Computed values

derived from AMSET without the carriers' screening of phonons (r²SCAN's bands fitted to HSE06's, with spin-orbit coupling), and from the phonons' Boltzmann equation (r²SCAN+rVV10) gives Sr2CaP2 (Cmc21) a figure of merit zT at 600 K and optimal electron doping, with κl scaled from its 300 K value of 0.16.
hybrid DFT (HSE06) gives Zn2PI (I-42d) a computed smallest valence-to-conduction band separation at the same k-point of 2.85 eV.
DFT (r2SCAN) predicts that Pd3Cu13 (P4/mmm) has a magnetic moment per atom of 0.0 μB per atom.
an optimally tuned hybrid with spin-orbit coupling gives ZnBeTe2 (P-4m2) a computed bandgap energy of 2.6 eV.
DFT (r2SCAN) gives Zr4Os2In5 (Pbam) a magnetic moment per atom of 0.0 μB per atom.
r²SCAN+rVV10 gives BiInS2 (Pmc21) a bulk modulus B0 of 35 GPa.
DFT (r2SCAN) predicts that TcCuAl2 (P4/mmm) has a density of 6.74 g/cm^3, a formation energy with respect to competing phases of -12 meV atom⁻¹, a cohesive energy of the solid of 4.76 eV per atom and a DOS at the Fermi level of 0.30 per eV per atom.
DFT (r2SCAN) predicts that a TaGa2(013) slab (Pnma) has an E_surf of 1.2 J m⁻².
DFT (r2SCAN) gives ThMn2Ge2 (I4/mmm) a ΔHf of -0.6 eV per atom.
r²SCAN+rVV10 predicts that GaAlSnTe (Cc) has a rigidity modulus of 26 GPa and a modulus of elasticity in tension of 66 GPa.
r²SCAN+rVV10 gives K4BeAs2 (R-3m) a cell volume per atom of 34 A^3/atom. In experiments on K4BeAs2 (R-3m), the volume is 34.33 Å³/atom (diffraction).
Boltzmann equation in r²SCAN predicts that Ag2ZnSiS4 (I-4) (temperature: 300) has an average lattice thermal conductivity at 300 K (r2SCAN) of 0.722 W m⁻¹ K⁻¹, a lattice thermal conductivity along the least conductive direction at 300 K (BTE, r2SCAN) of 0.60 W m⁻¹ K⁻¹, a lattice thermal conductivity anisotropy ratio κ_max/κ_min at 300 K (BTE, r2SCAN) of 1.32, an average relative linewidth ⟨Γ/ω⟩ at 300 K from the r2SCAN phonon Boltzmann equation of 4.46 % and a ratio of coherence conductivity κc to total lattice thermal conductivity κL at 300 K (BTE with the r2SCAN functional) of 17.84 %.